Computed values

* BaSe2S (P-421m), start: HSE06: G₀W₀@HSE06 smallest direct quasiparticle gap from G0W0 on top of HSE06 2.68 eV, G0W0 offset of the lowest direct gap above the band gap (HSE06 starting point) 0.10 eV
* orthorhombic PdSe2 (Pbca), start: HSE06: G₀W₀@HSE06 smallest direct quasiparticle gap from G0W0 on top of HSE06 1.37 eV, G0W0 offset of the lowest direct gap above the band gap (HSE06 starting point) 0.64 eV
* Ag2CdSnTe4 (I-42m), start: HSE06: G₀W₀@HSE06 smallest direct quasiparticle gap from G0W0 on top of HSE06 0.79 eV, G0W0 offset of the lowest direct gap above the band gap (HSE06 starting point) 0.00 eV
* AgIn3Sb2Te2 (P-4m2), start: HSE06: G₀W₀@HSE06 smallest direct quasiparticle gap from G0W0 on top of HSE06 0.52 eV, G0W0 offset of the lowest direct gap above the band gap (HSE06 starting point) 0.00 eV
* Ga5As3Te3 (Pmm2), start: HSE06: G₀W₀@HSE06 smallest direct quasiparticle gap from G0W0 on top of HSE06 0.66 eV, G0W0 offset of the lowest direct gap above the band gap (HSE06 starting point) 0.00 eV
* Cu2CrSe4 (P-42m), start: HSE06: G₀W₀@HSE06 smallest direct quasiparticle gap from G0W0 on top of HSE06 0.97 eV, G0W0 offset of the lowest direct gap above the band gap (HSE06 starting point) 0.13 eV
* AgIn3As2Se2 (P-4m2), start: HSE06: G₀W₀@HSE06 smallest direct quasiparticle gap from G0W0 on top of HSE06 0.59 eV, G0W0 offset of the lowest direct gap above the band gap (HSE06 starting point) 0.00 eV
* PtSe (P42/mmc), start: HSE06: G₀W₀@HSE06 smallest direct quasiparticle gap from G0W0 on top of HSE06 1.37 eV, G0W0 offset of the lowest direct gap above the band gap (HSE06 starting point) 0.26 eV
* Ag2CdSiO4 (I-4), start: HSE06: G₀W₀@HSE06 smallest direct quasiparticle gap from G0W0 on top of HSE06 3.04 eV, G0W0 offset of the lowest direct gap above the band gap (HSE06 starting point) 0.96 eV
* CdZnSn2Sb4 (I-4), start: HSE06: G₀W₀@HSE06 smallest direct quasiparticle gap from G0W0 on top of HSE06 0.35 eV, G0W0 offset of the lowest direct gap above the band gap (HSE06 starting point) 0.00 eV
* HgCdTeS (R3m), start: HSE06: G₀W₀@HSE06 smallest direct quasiparticle gap from G0W0 on top of HSE06 0.50 eV, G0W0 offset of the lowest direct gap above the band gap (HSE06 starting point) 0.00 eV
* wurtzite InSb (P63mc), start: HSE06: G₀W₀@HSE06 smallest direct quasiparticle gap from G0W0 on top of HSE06 0.39 eV, G0W0 offset of the lowest direct gap above the band gap (HSE06 starting point) 0.00 eV; vs experiment: InSb (F-43m): band gap 0.16 eV
* Sb2Te2S (R-3m), start: HSE06: G₀W₀@HSE06 smallest direct quasiparticle gap from G0W0 on top of HSE06 0.22 eV, G0W0 offset of the lowest direct gap above the band gap (HSE06 starting point) 0.00 eV
* Ag2HgGeTe4 (I-4), start: HSE06: G₀W₀@HSE06 smallest direct quasiparticle gap from G0W0 on top of HSE06 0.69 eV, G0W0 offset of the lowest direct gap above the band gap (HSE06 starting point) 0.00 eV
* In2SnTe (I-42d), start: HSE06: G₀W₀@HSE06 smallest direct quasiparticle gap from G0W0 on top of HSE06 0.23 eV, G0W0 offset of the lowest direct gap above the band gap (HSE06 starting point) 0.00 eV
* Sr2BeP2 (Cmc21), start: HSE06: G₀W₀@HSE06 smallest direct quasiparticle gap from G0W0 on top of HSE06 1.70 eV, G0W0 offset of the lowest direct gap above the band gap (HSE06 starting point) 0.96 eV
* Ge2As2Te5 (P-3m1), start: HSE06: G₀W₀@HSE06 smallest direct quasiparticle gap from G0W0 on top of HSE06 0.64 eV, G0W0 offset of the lowest direct gap above the band gap (HSE06 starting point) 0.12 eV
* AgIn3As2Te2 (P-4m2), start: HSE06: G₀W₀@HSE06 smallest direct quasiparticle gap from G0W0 on top of HSE06 0.53 eV, G0W0 offset of the lowest direct gap above the band gap (HSE06 starting point) 0.00 eV
* Ag24OS7F8 (R3), start: HSE06: G₀W₀@HSE06 smallest direct quasiparticle gap from G0W0 on top of HSE06 1.56 eV, G0W0 offset of the lowest direct gap above the band gap (HSE06 starting point) 0.17 eV
* Mg3ZnS4 (P-43m), start: HSE06: G₀W₀@HSE06 smallest direct quasiparticle gap from G0W0 on top of HSE06 5.18 eV, G0W0 offset of the lowest direct gap above the band gap (HSE06 starting point) 0.00 eV